DFT results

DFT-PBE gives MgCoCu2 in P-42m a maximum site-projected spin moment of 1.320 μB.
DFT-PBE gives LiV2O4 in P2/m a maximum site-projected spin moment of 1.495 μB and an energy per atom referenced to the P21/m structure of 11.89 meV per atom.
DFT-PBEsol predicts that CdMn2ZnTe4 in Cm (+2% biaxial strain in the (001) plane, other dimensions held) has a maximum site-projected spin moment of 4.307 μB, an energy difference ΔE with respect to the unstrained lattice of 6.440 meV per atom and a mean in-plane stress (negative in compression) of 1.769 GPa.
DFT-PBE gives silver chromium dioxide (AgCrO2) in R-3m (on the lattice of NaCrO2) a maximum site-projected spin moment of 2.758 μB.
optB88-vdW predicts that MnZnS2 in P-3m1 (remark: not the ground state) has a maximum site-projected spin moment of 4.425 μB.
HSE06@PBE predicts that cubic potassium hexabromorhenate(IV) (+2.4% biaxial strain in the (001) plane) (remark: not the ground state) has a maximum site-projected spin moment of 2.198 μB.
DFT (r2SCAN) predicts that BaAgCoF6 in Cc has a maximum site-projected spin moment of 3.210 μB.
PBE+U predicts that sarcopside-type Ni3P2O8 in P21/c has a maximum site-projected spin moment of 1.810 μB.
LAK gives Cr3ReSi4 in R3 (remark: doubtful) a maximum site-projected spin moment of 1.851 μB.
PBE+U gives Cu2NiF5 in C2/c a maximum site-projected spin moment of 1.840 μB.
PBE+U predicts that Li2Fe3NbO8 in Cc has a maximum site-projected spin moment of 4.280 μB.
DFT (r2SCAN) gives rhombohedral BFO in R3c a maximum site-projected spin moment of 3.761 μB. In the lab, BiFeO3 (R3c) shows an ordered moment of 3.75 μB (R3c, for Fe).
revPBE predicts that La3FeAl2O9 in P4/mmm (remark: doubtful) has a maximum site-projected spin moment of 2.067 μB.
HSE03 predicts that ReSeTe in P-3m1 has a maximum site-projected spin moment of 0.893 μB.
r2SCAN+D3(BJ) predicts that an ultrathin sheet of BiVTe3 has a maximum site-projected spin moment of 2.224 μB.
RPBE+D3(BJ) gives GdOBr in P4/nmm a maximum site-projected spin moment of 6.985 μB.
DFT (r2SCAN) predicts that Li2FeMn3O8 in R-3m has a maximum site-projected spin moment of 4.140 μB.
DFT-PBEsol gives CuMnO2 in P-1 (at 4.5 GPa) a maximum site-projected spin moment of 3.432 μB. As measured, CuMnO2 (triclinic, magnetically ordered, P-1) at ambient pressure has an ordered moment of 3.05 μB (powder, for Mn, earlier neutron diffraction).
WC+U gives KCrO2 in R-3m (remark: not the ground state) a maximum site-projected spin moment of 2.736 μB.
PBE+U predicts that KPdFeF5 in Imma has a maximum site-projected spin moment of 3.790 μB.
PBE+U predicts that K2Co2O3F2 in Cm has a maximum site-projected spin moment of 2.920 μB.
PBE+U predicts that Ag2CoGaF7 in Imma has a maximum site-projected spin moment of 2.790 μB.
PBEsol+U gives Sr2Mn2O5 in Pbam (remark: not the ground state) a maximum site-projected spin moment of 3.811 μB. As measured, Sr2Mn2O5 (Pbam) has an ordered moment of 3.44 μB (for Mn, at 20 K, by neutron diffraction, on a powder).
DFT (r2SCAN) gives NaFeF3 in Cmcm (spins alternating (110) planes) a maximum site-projected spin moment of 3.477 μB. Experimentally, NaFeF3 (Pnma) has an ordered moment of 4.242 μB (for Fe, powder neutron diffraction).